[SevenNet-0 (machine-learned potential)] TiNbO4 in Cmmm, +2% biaxial strain in the (001) plane: volume = 11.7 Å³ per atom
[PBE+U] HgFeBO4 in Ccc2: volume = 14.8 Å³ per atom
[GGA-PBEsol] SrInGe in Pnma: volume = 26.2 Å³ per atom
[MACE-MPA-0 (machine-learned potential)] LaNi2Sn2 in I4/mmm, at 4 GPa: volume = 20.4 Å³ per atom
[PET-OMAD-S+D3(BJ) (machine-learned potential)] ordered W0.5Mo0.5SSe in Pm, (001)-plane biaxial strain: +2%: volume = 18.1 Å³ per atom
[rigid-ion Morse (force field)] K2NiF4-type Sr2ZrO4: volume = 15.8 Å³ per atom
[PET-OMat-S (machine-learned potential)] AgCuS2 in P21/c, (001)-plane biaxial strain: +1.5% (remark: doubtful: it relaxed to a cell whose proportions differ from the given one's by over 8%): volume = 19.1 Å³ per atom
[GGA-PBE] CoPt3GeSi3 in Pm: volume = 14.7 Å³ per atom
[PET-OMat-S (machine-learned potential)] ordered ZnS0.8Se0.2 in R3m, at 3 GPa: volume = 20.0 Å³ per atom
[r²SCAN] TiV2W3N6 in Imm2, uniaxial strain ε = -3% along [001]: volume = 9.4 Å³ per atom
[SevenNet-l3i5 (machine-learned potential)] Zn3SeTe2 in Cmc21, (001)-plane biaxial strain: +4.5%: volume = 29.3 Å³ per atom
[PET-MAD-S 1.6 (machine-learned potential)] tetragonal ZrAl3, (001)-plane biaxial strain: +4.5%: volume = 18.4 Å³ per atom [experiment: unstrained ZrAl3 (I4/mmm): volume 17.34 Å³/atom (diffraction)]